Calculations on B2 CoAl (biaxial ε_∥ = -2%, (001) plane) with EAM (force field) yield a lowest q = 0 optical phonon frequency ν_opt (minus sign if imaginary) of 241.1 cm⁻¹. With DFT-r2SCAN, we obtain for AgMnOF3 (P21) a maximum local spin moment of 3.170 μ_B. Calculations on Sr3SnTi2O9 (P-3m1) with DFT (LDA) yield a ΔE_f of -3.23 eV/atom. Calculations on CaZrPd4P4 (C2/m) (biaxial ε_∥ = +0.5%, (100) plane) with DFT-r2SCAN yield a longest Ca bond length in the first coordination shell of 3.209 Å and a strain perpendicular to the (100) plane of -0.572 %. With DFT-PBE, we obtain for Pd3Au3In2 (R-3m) a ΔE_f of -0.28 eV/atom. With PET-MAD-S 1.6+D3(BJ) (machine-learned potential), we obtain for W2Mo2Se7Te (P3m1) a C44 of 7.98 GPa and a Poisson's ratio from the Hill-averaged bulk and shear moduli of 0.231. Calculations on Ag4AlGa3O8 (P-3m1) with MACE-MPA-0 (machine-learned potential) yield a lowest q = 0 optical phonon frequency ν_opt (minus sign if imaginary) of 27.01 cm⁻¹. With HSE06@PBE, we obtain for NaBaZrBiO6 (F-43m) (biaxial ε_∥ = +1%, (001) plane) a calculated energy gap of 2.96 eV. With DFT-PBEsol, we obtain for Ba2ZrNbO6 (P4/mmm) a cell volume per atom of 14.2 A^3/atom. With DFT-r2SCAN, we obtain for ScLuAl2O6 (I-42m) a ΔE_f of -3.51 eV/atom. With SevenNet-0 (machine-learned potential), we obtain for Pb4Nb2O9 (P-3m1) a cell volume per atom of 16.6 A^3/atom. With DFT-r2SCAN, we obtain for Hf5C2Ge2Sn (R3m) a calculated energy gap of 0.00 eV. In experiments on La2O3 (P-3m1), the electronic permittivity is 4 (from refractive index squared) and the refractive index is 2. With DFT-PBEsol, we obtain for hexagonal La2O3 (P-3m1) an average ε_∞ of 4.805, a n_∞ (orientational average) of 2.192 and a signed birefringence (n_ε − n_ω) of -0.026. Calculations on PtCo3Ge2Si2 (Pm) (at a pressure of 12 GPa) with DFT-PBEsol yield a calculated energy gap of 0.00 eV. With DFT-PBEsol, we obtain for In2GaAlP4 (I-4) a ΔE_f of -0.35 eV/atom. Calculations on HfZr4CN4 (R-3m) ([0001] axis strained uniaxially by +1.5%) with DFT (LDA) yield a cell volume per atom of 11.8 A^3/atom. With DFT-PBE, we obtain for Ruddlesden–Popper Li2SrNb2O7 (Cmcm) (biaxial ε_∥ = -1.5%, (001) plane) a calculated energy gap of 1.84 eV. With DFT-r2SCAN, we obtain for HfZr2TiN4 (Pmm2) (biaxial ε_∥ = +3%, (001) plane) a N(E) within ~0.2 eV of E_F of 0.367 states/eV per atom, an elastic strain energy of 31.35 meV per atom and a mean in-plane stress σ_∥ (positive = tensile) of 14.52 GPa. Calculations on ZrSnSe4 (I-4) (biaxial ε_∥ = +1.5%, (110) plane) with DFT-PBEsol yield a c-axis length of 11.08 Å, a volumetric mass density of 4.749 g/cm^3, a nearest-neighbor distance averaged over all atoms of 2.539 Å, a min. Sn–1NN distance of 2.553 Å, a longest Sn bond length in the first coordination shell of 2.556 Å and a strain perpendicular to the (110) plane of -1.259 %. With DFT-r2SCAN, we obtain for CsSnIBr2 perovskite (P4/mmm) ([110] axis strained uniaxially by +2%) a mean ε_trans of -0.609 %. Calculations on ScGaAl2N4 (P-42m) with DFT-PBEsol yield a C13 of 151.0 GPa, a C33 of 243.4 GPa, a C44 of 109.5 GPa, a Poisson's ratio from the Hill-averaged bulk and shear moduli of 0.313, a longitudinal sound velocity v_l (polycrystalline) of 8.384 km s⁻¹ and a speed of sound (shear waves, polycrystal) of 4.376 km s⁻¹. As measured, TlBiS2 (R-3m) at ambient pressure has a melting point of 1013 K. With DFT-r2SCAN, we obtain for TlBiS2 (R-3m) (at 0.5 GPa) a melting point of 1111 K. Calculations on Au3Bi2 (P-3m1) with DFT-PBEsol yield a volumetric mass density of 14.19 g/cm^3, a nearest-neighbor distance averaged over all atoms of 2.852 Å, an a-axis length of 4.597 Å, a c-axis length of 6.450 Å and a mean Bi-site bond distance (CN = 11) of 3.240 Å. With DFT-PBEsol, we obtain for Nb2MoVSe8 (Pm) (remark: doubtful) a ΔE_f of -0.59 eV/atom.